We ran PBEsol on Ta$_2$O$_5$ (tantalum pentoxide) [Cmmm, no. 65] and found that its mass density is 7.584 g/cc, its mean nearest-neighbour distance is 1.936 Å, its a is 3.845 Å, its lattice parameter b is 13.02 Å, its c is 3.866 Å and its minimum pair distance r$_{min}$ around Ta sites is 1.903 Å. When Ta2O5 (phase not stated) is measured, the density is 8.2 g/cm³ (given as specific gravity). We ran r2SCAN on Pb2Zn2SeTe3 [Pmmm] and found that its mass density is 7.389 g/cc, its mean nearest-neighbour distance is 2.986 Å, its a is 4.266 Å, its lattice parameter b is 6.185 Å, its c is 8.577 Å and its average Zn-site bond length (6 nearest neighbors) is 3.047 Å. We ran r2SCAN on wurtzite germanium carbide [P6$_3$mc, no. 186] (initially wurtzite) and found that its mass density is 5.893 g/cc, its mean nearest-neighbour distance is 1.976 Å, its a is 3.222 Å, its c is 5.305 Å and its minimum pair distance r$_{min}$ around Ge sites is 1.976 Å. When Al$_2$GaBP$_4$ [Cm, no. 8] is calculated with PBEsol, the mass density is 2.987 g/cc, the mean nearest-neighbour distance is 2.175 Å, the a is 13.67 Å, the lattice parameter b is 3.667 Å, the c is 6.426 Å and the β angle of the conventional unit cell is 116.9 degrees. We ran PBEsol on ZnSrSbF [P4/nmm, no. 129] and found that its mass density is 5.789 g/cc, its mean nearest-neighbour distance is 2.601 Å, its a is 4.264 Å, its c is 9.268 Å and its average Sb-site bond length (4 nearest neighbors) is 2.709 Å. We ran PBE on InAu [Fm$\bar{3}$m, no. 225] and found that its mass density is 10.90 g/cc, its mean nearest-neighbour distance is 2.874 Å, its a is 5.748 Å and its minimum pair distance r$_{min}$ around Au sites is 2.874 Å. When rock-salt vanadium monoxide [Fm$\bar{3}$m, no. 225] (biaxially strained by -3% in the (110) plane) is calculated with PBEsol, the mass density is 6.156 g/cc, the mean nearest-neighbour distance is 2.032 Å, the shortest center-to-vertex distance in the V coordination polyhedron is 2.032 Å, the d$_{max}$ from V to its first coordination shell is 2.115 Å and the lattice strain perpendicular to the (110) planes is 4.320 %. In experiments on unstrained VO (rock-salt, Fm-3m), the density is 5.758 g/cm³ (287 K). We ran PBEsol on MoFePSb [P3m1, no. 156] and found that its mass density is 8.293 g/cc, its mean nearest-neighbour distance is 2.381 Å, its a is 3.281 Å, its c is 6.542 Å and its average Sb-site bond length (6 nearest neighbors) is 2.684 Å. We ran PBEsol on CuSnO$_3$ (copper stannate) [R32, no. 155] and found that its mass density is 6.800 g/cc, its mean nearest-neighbour distance is 2.029 Å, its a is 5.227 Å, its c is 14.26 Å and its average Cu-site bond length (6 nearest neighbors) is 2.113 Å. When GeSi$_2$O$_6$ [C222, no. 21] is calculated with PBEsol, the mass density is 2.833 g/cc, the mean nearest-neighbour distance is 1.630 Å, the a is 5.143 Å, the lattice parameter b is 9.044 Å, the c is 5.667 Å and the average Ge-site bond length (4 nearest neighbors) is 1.733 Å. We ran LDA on CdCaGe [P$\bar{6}$2m, no. 189] and found that its mass density is 5.808 g/cc, its mean nearest-neighbour distance is 2.822 Å, its a is 7.140 Å, its c is 4.373 Å and its average Ge-site bond length (9 nearest neighbors) is 2.926 Å. Measurements on it find a = 7.306, c = 4.479 Å (hexagonal P-62m, powder XRD). When AlAuO$_2$ [I4mm, no. 107] (P = 8 GPa) is calculated with r2SCAN+D3(BJ), the mass density is 8.024 g/cc, the mean nearest-neighbour distance is 1.934 Å and the average Au-site bond length (4 nearest neighbors) is 2.367 Å. When Zr2Si [R-3m] is calculated with PBE, the mass density is 5.360 g/cc, the mean nearest-neighbour distance is 2.629 Å, the a is 3.779 Å, the c is 15.82 Å and the average Zr-site bond length (3 nearest neighbors) is 2.629 Å. Experiment gives Zr2Si (C16, I4/mcm) a density of 6 g/cm³. When AlBe [R$\bar{3}$m, no. 166] is calculated with LDA, the mass density is 2.396 g/cc, the mean nearest-neighbour distance is 2.481 Å, the a is 2.747 Å, the c is 11.45 Å and the minimum pair distance r$_{min}$ around Al sites is 2.481 Å. When SnZnS$_2$ [P4mm, no. 99] is calculated with rev-vdW-DF2, the mass density is 4.592 g/cc, the mean nearest-neighbour distance is 2.510 Å, the a is 4.822 Å and the average Zn-site bond length (4 nearest neighbors) is 2.415 Å. When Sn$_2$HfPb$_3$O$_9$ [P4/mmm, no. 123] is calculated with PBEsol, the mass density is 9.585 g/cc, the mean nearest-neighbour distance is 2.206 Å, the a is 4.095 Å, the c is 12.21 Å and the average Pb-site bond length (12 nearest neighbors) is 2.889 Å. We ran rVV10 on TcAuAgCl$_6$ [R3, no. 146] and found that its mass density is 4.984 g/cc, its mean nearest-neighbour distance is 2.409 Å, its a is 6.447 Å, its c is 17.09 Å and its average Au-site bond length (3 nearest neighbors) is 2.513 Å. We ran PBEsol on NiFe$_3$Si [P2$_1$3, no. 198] (biaxially strained by +2.4% in the (001) plane) and found that its mass density is 7.564 g/cc, its mean nearest-neighbour distance is 2.366 Å, its shortest center-to-vertex distance in the Fe coordination polyhedron is 2.410 Å, its d$_{max}$ from Fe to its first coordination shell is 2.651 Å and its lattice strain perpendicular to the (001) planes is -2.085 %. When TlCoMnNb [F$\bar{4}$3m, no. 216] is calculated with PBEsol (remark: not the ground state), the mass density is 11.51 g/cc, the mean nearest-neighbour distance is 2.681 Å, the a is 6.191 Å and the average Tl-site bond length (8 nearest neighbors) is 2.681 Å. We ran PBE on Pt5HgP [P4/mmm] and found that its mass density is 17.56 g/cc, its mean nearest-neighbour distance is 2.548 Å, its a is 3.970 Å, its c is 7.241 Å and its average Hg-site bond length (12 nearest neighbors) is 2.908 Å. We ran rev-vdW-DF2 on Ge2Y2O5 [P-3m1] and found that its mass density is 5.042 g/cc, its mean nearest-neighbour distance is 2.295 Å, its a is 3.471 Å, its c is 12.72 Å and its average Y-site bond length (3 nearest neighbors) is 2.145 Å. We ran LDA on PdCoGeSi [Pm, no. 6] and found that its mass density is 8.373 g/cc, its mean nearest-neighbour distance is 2.312 Å, its a is 5.364 Å, its lattice parameter b is 3.277 Å, its c is 6.004 Å and its β angle of the conventional unit cell is 90.47 degrees. When Co$_2$MoAl [Cmmm, no. 65] is calculated with PBEsol, the mass density is 8.267 g/cc, the mean nearest-neighbour distance is 2.531 Å, the a is 5.462 Å, the lattice parameter b is 6.664 Å, the c is 2.658 Å and the average Al-site bond length (12 nearest neighbors) is 2.585 Å. We ran PBEsol on BaCu$_2$O$_2$ [I4$_1$/amd, no. 141] and found that its mass density is 6.113 g/cc, its mean nearest-neighbour distance is 1.979 Å, its a is 5.674 Å, its c is 10.01 Å and its average Ba-site bond length (4 nearest neighbors) is 2.724 Å. Experiment gives it a = 5.722, c = 10.064 Å (diffraction).